DFT results

With r²SCAN, we obtain for monoclinic Mo3 S5 Se3 Ta1 in Pm (uniaxial strain ε = +1.5% along [001]) a density of states within about 0.4 eV of the Fermi energy of 0.217 states/eV per atom. Calculations on hexagonal Sc1 Sn6 Ti6 in P6/mmm with LDA yield a density of states within about 0.4 eV of the Fermi energy of 0.999 states/eV per atom. With r2SCAN+rVV10, we obtain for orthorhombic B7 N8 Sc1 in Pmm2 a density of states within about 0.4 eV of the Fermi energy of 0.085 states/eV per atom. Calculations on trigonal C2 Ge1 Sn3 in P3m1 with PBEsol yield a density of states within about 0.4 eV of the Fermi energy of 0.194 states/eV per atom. Calculations on orthorhombic Nb1 O6 Sb2 in Pbca with PBEsol yield a density of states within about 0.4 eV of the Fermi energy of 0.277 states/eV per atom. With r²SCAN, we obtain for monoclinic C8 Hf1 Ti5 W2 in C2/m (sheared by +1.12% between the [010] and [001] axes) a density of states within about 0.4 eV of the Fermi energy of 0.247 states/eV per atom, an energy relative to the unstrained structure of 0.904 meV atom⁻¹ and a shear stress τ of 2.460 GPa. With PBEsol, we obtain for TiTa3Co8 in P3m1 (-1.5% uniaxial strain along [0001]) a density of states within about 0.4 eV of the Fermi energy of 1.400 states/eV per atom, an energy relative to the unstrained structure of 3.485 meV atom⁻¹ and an applied uniaxial stress (σ > 0 for tension) of -5.930 GPa. Calculations on Hf3Ta3BC5 in Cm (+1.6% biaxial strain in the (001) plane, other dimensions held) with r²SCAN yield a density of states within about 0.4 eV of the Fermi energy of 0.249 states/eV per atom. With WC, we obtain for monoclinic B3 Co1 Ni2 in C2/m (external pressure of 1.5 GPa) a density of states within about 0.4 eV of the Fermi energy of 0.369 states/eV per atom. Calculations on TiVCo2Si2 in P21/m (+2% biaxial strain in the (001) plane) with LDA (remark: doubtful: the average over energy may be far from the value at the Fermi level itself, and can even change the other way) yield a density of states within about 0.4 eV of the Fermi energy of 0.765 states/eV per atom. With RPBE, we obtain for orthorhombic Al1 Ga1 Mn2 in Pmmm (ferromagnetic (001) planes stacked antiferromagnetically) a density of states within about 0.4 eV of the Fermi energy of 0.885 states/eV per atom, a maximum local spin moment of 2.726 Bohr magnetons and an energy relative to the FM-initialized state of 190.4 meV per Mn atom. With r²SCAN, we obtain for hexagonal Re1 Te8 W3 in P-6m2 (external pressure of 1.5 GPa) (remark: doubtful) a density of states within about 0.4 eV of the Fermi energy of 0.269 states/eV per atom. With PBEsol, we obtain for orthorhombic Fe3 Ru1 W2 in Ama2 (under biaxial strain of +1% in the (010) plane, other dimensions fixed) (remark: doubtful) a density of states within about 0.4 eV of the Fermi energy of 1.148 states/eV per atom, an electron spin polarization in an energy window around EF of 6.28 %, a maximum local spin moment of 1.321 Bohr magnetons, an energy relative to the unstrained structure of 4.778 meV atom⁻¹ and an average in-plane stress (σxx + σyy)/2 (tensile > 0) of 6.377 GPa. Calculations on MgMn6Sn6 in P6/mmm with LDA yield a density of states within about 0.4 eV of the Fermi energy of 0.717 states/eV per atom, an electron spin polarization in an energy window around EF of -25.48 % and a maximum local spin moment of 2.259 Bohr magnetons. Experiment gives it an ordered moment of 2.29 μB (single crystal, for Mn, 5 K, single-crystal neutron diffraction). Calculations on monoclinic C5 Ge1 Si5 Sn1 in Cm with vdW-DF-cx yield a density of states within about 0.4 eV of the Fermi energy of 0.148 states/eV per atom. Calculations on Ti3V5C4 in P3m1 (on the lattice of Ti3Ta5C4) with PBE yield a density of states within about 0.4 eV of the Fermi energy of 0.903 states/eV per atom, an electron spin polarization in an energy window around EF of 2.57 % and a maximum local spin moment of 1.362 Bohr magnetons.